Computed values

hexagonal Sc2PBi (space group P6_3/mmc), pressurized to 2 GPa by DFT (PBEsol) -> cell volume per atom 21.1 Å^3/atom
PtGeSe (space group Pca21) by rev-vdW-DF2 -> cell volume per atom 19.2 Å^3/atom [expt.: volume = 18.24 Å³/atom (diffraction)]
Ga2SSeTe (space group Cm) by DFT (PBEsol) -> cell volume per atom 25.7 Å^3/atom
monoclinic Cu4SnSiS6 (space group Cm), (001) biaxial strain, ε = -2.4% by PET-OMat-S (machine-learned potential) -> cell volume per atom 18.5 Å^3/atom
GaAl3P3N (space group Amm2) by DFT (r2SCAN) -> cell volume per atom 17.8 Å^3/atom
tetragonal Ta3Au2 (space group I4/mmm) by SevenNet-l3i5 (machine-learned potential) -> cell volume per atom 18.0 Å^3/atom
orthorhombic PdAgO2 (space group Pmmm) by hybrid DFT (HSE06) -> cell volume per atom 13.6 Å^3/atom
orthorhombic ScInAuAl (space group Pmmm) by TM -> cell volume per atom 18.6 Å^3/atom